Simulation summary

1. TiRhCu<sub>2</sub> (space group P4/mmm): SG4 ΔH<sub>f</sub> -0.29 eV/atom
2. spinel CdAl2O4 (space group Fd-3m): PBEsol+D4 ΔH<sub>f</sub> -2.56 eV/atom; vs measured: formation enthalpy = -1917 kJ/mol, or -2.838 eV/atom (298 K, Kubaschewski's thermochemical tables)
3. Mg<sub>3</sub>Pt<sub>3</sub>Ge (space group R-3m): DFT (r2SCAN) ΔH<sub>f</sub> -0.66 eV/atom
4. VO<sub>3</sub> (space group R-3m): MS-PBEl (remark: doubtful: it includes the strain energy of another functional's geometry) ΔH<sub>f</sub> -1.58 eV/atom
5. Mg3AsCl3 (space group Pm-3m): DFT-LDA ΔH<sub>f</sub> -1.53 eV/atom
6. NbInSn (space group Cmcm): hybrid DFT (HSE06) ΔH<sub>f</sub> -0.04 eV/atom
7. CsScTe<sub>2</sub> (space group P6<sub>3</sub>/mmc): DFT (r2SCAN) ΔH<sub>f</sub> -1.48 eV/atom
8. PbS2Se2Si (space group C2): SCAN+rVV10 ΔH<sub>f</sub> -0.37 eV/atom
9. BeCd<sub>2</sub>Zn<sub>2</sub>Te<sub>5</sub> (space group R3m): hybrid DFT (HSE06) ΔH<sub>f</sub> -0.53 eV/atom
10. Rb2TiBr4Cl2 (space group I4/mmm): DFT (PBEsol) ΔH<sub>f</sub> -1.72 eV/atom
11. ZnInGaHfN<sub>4</sub> (space group Pm): optB88-vdW ΔH<sub>f</sub> -0.71 eV/atom
12. HfTaZrSi6 (space group P2): DFT (PBEsol) ΔH<sub>f</sub> -0.61 eV/atom
13. Cu<sub>2</sub>TlAlSe<sub>4</sub> (space group I-4): DFT-LDA ΔH<sub>f</sub> -0.42 eV/atom
14. ordered Cd<sub>0.4</sub>Zn<sub>0.6</sub>S<sub>0.2</sub>Se<sub>0.8</sub> (space group Cm): MACE-MPA-0 (machine-learned potential) ΔH<sub>f</sub> -0.69 eV/atom
15. CaMgSc<sub>4</sub>In<sub>6</sub> (space group C2/m): DFT (r2SCAN) ΔH<sub>f</sub> -0.43 eV/atom
16. silver bismuth tungstate (AgBiW<sub>2</sub>O<sub>8</sub>) (space group P-1): DFT (r2SCAN) ΔH<sub>f</sub> -1.85 eV/atom